According to Tersoff (force field), R8 Si (space group R-3) has an elastic constant C44 of 29.80 GPa, a Poisson's ratio (Hill average) of 0.308, a Vickers hardness (empirical estimate) of 6.049 GPa, a longitudinal speed of sound in a polycrystal of 7.508 km/s, a transverse speed of sound in a polycrystal of 3.953 km/s and an elastic Debye temperature of 500.4 K. Experiment gives Si (Fd-3m) a Vickers hardness of 12 GPa, a transverse speed of sound of 5.84 km/s (approximate, anisotropic) and a Debye temperature of 645 K (compiled low-temperature limit). Experiment gives Si (cubic, Fd-3m) a longitudinal speed of sound of 9 km/s. Experiment gives Si (diamond cubic, Fd-3m) a Poisson's ratio of 0.28 (300 K, (100) orientation).
At the PET-MAD-S 1.6 (machine-learned potential) level, BaTiTe3 (space group P63/mmc) (+2% biaxial strain in the (0001) plane) shows a volume of 33.0 Å³ per atom.
At the DFT-PBE level, low quartz (SiO2) (at 5 GPa) shows a lattice constant a of 4.813 Å, a lattice constant c of 5.350 Å, a density of 2.788 g/cm³, a mean distance to the nearest neighbour of 1.620 Å, a shortest distance from O to its first shell of neighbours of 1.620 Å and a longest distance from O to its first shell of neighbours of 1.627 Å. In the lab, SiO2 (α-quartz (low quartz), P3121) at ambient pressure shows a density of 2.65 g/cm³. In the lab, SiO2 (α-quartz, P3221) at ambient pressure shows a = 4.914, c = 5.405 Å.
At the HSE03 level, a 2D form of PbO (on the lattice of SnO) shows an ionization energy of 5.48 eV.
According to GFN1-xTB (tight binding), B5N2P3 (space group Imm2) (+2% biaxial strain in the (010) plane) has an energy relative to the unstrained cell of 11.73 meV/atom and a mean in-plane stress, positive in tension of 9.677 GPa.
According to MACE-MPA-0 (machine-learned potential), Ba2LaCu2InO7 (space group Pmm2) has a formation energy of -2.09 eV per atom.
According to WC, LaTaO4 (space group P2/c) (-1% uniaxial strain along [001]) has a volume of 13.6 Å³ per atom. Experiment gives unstrained LaTaO4 (Cmc21) a volume of 13.72 Å³/atom (diffraction).
According to DFT (r2SCAN), hcp Cu has a density of states within about 0.2 eV of the Fermi level of 0.310 states/eV per atom and a mean Fermi velocity of 10.19 10⁵ m/s.
At the MACE-MPA-0 (machine-learned potential) level, Si2N2O (space group Imm2) shows a shear modulus (Hill average) of 89.05 GPa, a Young's modulus (Hill average) of 229.5 GPa, a Poisson's ratio (Hill average) of 0.288, a longitudinal speed of sound in a polycrystal of 10.60 km/s, a transverse speed of sound in a polycrystal of 5.777 km/s and an elastic Debye temperature of 827.3 K. In the lab, Si2N2O (Cmc21) shows a shear modulus of 100 GPa (ceramic, extrapolated to zero porosity, MgO additive, ultrasonic phase comparison), a Young's modulus of 230 GPa (ceramic, extrapolated to zero porosity, MgO additive, ultrasonic phase comparison) and a Poisson's ratio of 0.2 (ceramic, extrapolated to zero porosity, MgO additive, ultrasonic phase comparison).
At the hybrid DFT (HSE06) level, BiSb3Se6 (space group R3m) (remark: doubtful: the step to a band edge, which was taken from another method's bands, may not hold here) shows a calculated band gap of 0.00 eV.
According to PBE+D3(BJ), NiSnH3 (space group Cmcm) has a density of states within about 0.2 eV of the Fermi level of 0.138 states/eV per atom.
According to DFT-PBE, Li2TaNbO6 (space group P4/m) (at 6 GPa) has an electron effective mass of 0.46 electron masses.
According to PET-OMat-S (machine-learned potential), ErYInCd (space group F-43m) has a shear modulus (Hill average) of 23.02 GPa, a Young's modulus (Hill average) of 60.88 GPa, an elastic constant C11 of 66.31 GPa, an elastic constant C12 of 52.46 GPa, an elastic constant C44 of 48.36 GPa and a Poisson's ratio (Hill average) of 0.322.
At the DFT (r2SCAN) level, W4N3 (space group I4/mmm) shows a lattice constant a of 4.243 Å, a lattice constant c of 8.680 Å, a density of 16.53 g/cm³, a mean distance to the nearest neighbour of 2.130 Å, a shortest distance from N to its first shell of neighbours of 2.121 Å and a longest distance from N to its first shell of neighbours of 2.170 Å.
According to DFT (LDA), Y2Mn2N3Cl3 (space group P-6m2) (remark: doubtful: it includes the strain energy of another functional's geometry) has a formation energy of -1.21 eV per atom.
At the vdW-DF2 level, Cu2PbO2 (space group C2/c) shows an electron effective mass of 0.51 electron masses.
According to DFT-PBEsol, Sr2FeBiO6 (space group Fm-3m) (remark: not the ground state) has a magnetic moment of 0.29 μB per atom.
At the rev-vdW-DF2 level, ordered Sn0.25Ge0.75Te (space group Pm) (-2% biaxial strain in the (001) plane) (remark: doubtful) shows a density of states within about 0.2 eV of the Fermi level of 0.071 states/eV per atom.
According to DFT-PBE, HoNi2Zn (space group Pnma) has a formation energy of -0.36 eV per atom.
According to DFT-PBE, ordered Ge0.5Si0.5O2 (space group C222_1) (-1% uniaxial strain along [001]) has an electron effective mass of 0.53 electron masses.
According to DFT (LDA), wüstite (FeO) (+1.6% biaxial strain in the (111) plane) has a density of states within about 0.2 eV of the Fermi level of 0.588 states/eV per atom, a mean Fermi velocity of 3.226 10⁵ m/s, a spin polarisation near the Fermi level of -98.15 %, a largest spin moment on one atom of 3.678 μB, an energy relative to the unstrained cell of 2.805 meV/atom and a mean in-plane stress, positive in tension of 2.970 GPa. Experiment gives FeO (Fm-3m) an ordered moment of 4.03 μB (for Fe, for the composition Fe₀.₉₉O, at 8 K, by neutron diffraction, on a powder).
According to optB88-vdW, WNb2ReS8 (space group Pmm2) (-3% biaxial strain in the (001) plane) has a density of states within about 0.4 eV of the Fermi level of 0.272 states/eV per atom.
At the PET-OMat-S (machine-learned potential) level, ordered Na0.5Li0.5S (space group P6_3/mmc) shows a volume of 19.5 Å³ per atom.
According to PET-MAD-S 1.6 (machine-learned potential), ordered W0.2Mo0.8As0.8P0.2 (space group Cm) has a volume of 15.8 Å³ per atom.